Ir
functional: DFT (LDA)
atomic volume: 13.9 Å³ per atom
observed: volume = 14.15 Å³/atom (diffraction)

orthorhombic Al2InN3 [Imm2, orthorhombic]
functional: GW (G0W0@PBE)
calculated bandgap: 2.77 eV

MoWS2Te2 [P3m1], 1 + 1 superlattice
functional: GW (G0W0@PBE)
calculated bandgap: 0.75 eV

Bi2SeTe2, ultrathin sheet, two monolayers in the same orientation, tellurium above selenium
functional: DFT (PBEsol)
calculated Eg (direct): 0.735 eV

tetragonal SnCsClI2 [P4/mmm, tetragonal]
functional: DFT (PBE)
effective mass of electrons: 0.11 mₑ

monoclinic Mo2TaTi [C2/m, monoclinic]
functional: DFT (PBE)
atomic volume: 16.5 Å³ per atom

monoclinic TiTaZr2Si4 [Pm, monoclinic], 2/2 SL
functional: DFT (r2SCAN)
DOS near EF (about ±0.4 eV): 0.383 states/eV per atom

monoclinic Y2AgRbF8 [P2/m, monoclinic], 1/1 SL
functional: DFT (PBEsol)
effective mass of electrons: 0.65 mₑ

TiSe2, ultrathin sheet, parallel-stacked bilayer with Se directly above non-interfacial Se
functional: PBE+D3(BJ)
DOS near EF (about ±0.2 eV): 0.283 states/eV per atom
interlayer binding energy Eb of the two sheets: 0.537 J/m2

orthorhombic Ir4RuTiW2 [Pmm2, orthorhombic], 2/2 SL
functional: DFT (PBEsol)
ΔEf: -0.39 eV atom⁻¹

ScInGa2O6 [R3], 1 + 1 superlattice
functional: DFT (PBEsol)
effective mass of electrons: 0.29 mₑ

trigonal PbSnSSe [P3m1, trigonal], 4/4 SL
functional: DFT (PBEsol)
ΔEf: -0.43 eV atom⁻¹

Al2CuS4, ultrathin sheet, parallel bilayer, S-on-S stacking
functional: PBE+D3(BJ)
DOS near EF (about ±0.2 eV): 0.298 states/eV per atom
interlayer binding energy Eb of the two sheets: 0.542 J/m2

AlInB2N4 [P3m1], 3 + 3 superlattice
functional: MACE-MPA-0 (machine-learned potential)
atomic volume: 9.4 Å³ per atom

tetragonal Zn2CdMgO4 [P4/mmm, tetragonal], 2/2 SL
functional: PW91
ΔEf: -1.63 eV atom⁻¹

trigonal MoWSeSTe2 [P3m1, trigonal], 2/2 SL
functional: rev-vdW-DF2
atomic volume: 22.0 Å³ per atom

MoTe2, sheet, two layers, turned 180°, Te over Te
functional: rev-vdW-DF2
IP: 5.10 eV

hexagonal MoWSe4 [P-6m2, hexagonal]
functional: r²SCAN+rVV10
Hill-averaged shear modulus GH: 36.40 GPa
Young's modulus E in the Hill approximation: 88.17 GPa
C11: 194.2 GPa
C12: 44.37 GPa
C13: 11.11 GPa
C33: 47.72 GPa

hexagonal InGaO3 [P63/mmc]
functional: hybrid DFT (HSE06)
calculated bandgap: 3.47 eV
observed: InGaO3 (β-Ga2O3 type, C2/m): band gap = 3.3 eV (approximate)

tetragonal HgAs2 [I4_122, tetragonal]
functional: PET-OMAD-S (machine-learned potential)
C44: 27.80 GPa
Γ-point frequency of the computational cell's topmost phonon branch: 245.8 cm^-1
VRH Poisson's ratio: 0.309

tetragonal Sn2Pd2ZrHf [P-4m2, tetragonal], 1/1 SL
functional: HSE06@PBE
calculated bandgap: 0.49 eV

tetragonal GaCuSeS [P-4, tetragonal], 2/2 SL
functional: DFT (PBEsol)
remark: doubtful: the gap is so narrow that the bands may be inverted
effective mass of electrons: 0.05 mₑ

tetragonal NiCuFe2 [P4/mmm, tetragonal]
functional: DFT (PBE)
atomic volume: 11.6 Å³ per atom

TiTe2, sheet, two layers, turned 180°, Te over a deeper Te
functional: PBE+D3(BJ)
work function: 4.78 eV

GeC, sheet, two layers, turned 180°, C over a hollow
functional: SCAN
electron affinity (EA): 3.85 eV

WSSe, ultrathin sheet, two monolayers in the same orientation, selenium above tungsten
functional: vdW-DF
interlayer binding energy Eb of the two sheets: 0.300 J/m2

BiSbSTe2, ultrathin sheet, bilayer, 180° twist, Te on top of Sb
functional: PBE+D3(BJ)
interlayer binding energy Eb of the two sheets: 0.407 J/m2

orthorhombic AgAl [Pmma, orthorhombic], 1/1 SL
functional: MS2
calculated bandgap: 0.00 eV

cubic V4ZrHf [F-43m, cubic], 1/1 SL
functional: DFT (PBEsol)
atomic volume: 15.8 Å³ per atom

trigonal Zn2SeS [P3m1, trigonal], 4/4 SL
functional: DFT (PBEsol)
theoretical density: 4.829 g/cm^3
average nearest-neighbor distance ⟨dNN⟩: 2.364 Å
a: 3.884 Å
unit-cell edge length c: 25.46 Å
average distance from S to its 4 nearest neighbors: 2.348 Å
average distance from Se to its 4 nearest neighbors: 2.416 Å

orthorhombic AlGaIn2As4 [Pmm2, orthorhombic]
functional: PBE+D3
direction-averaged hole mass mh (harmonic mean): 0.078 mₑ

orthorhombic CdZnHf [Pma2, orthorhombic], 2/2 SL
functional: DFT (PBEsol)
average distance from Cd to its 6 nearest neighbors: 2.714 Å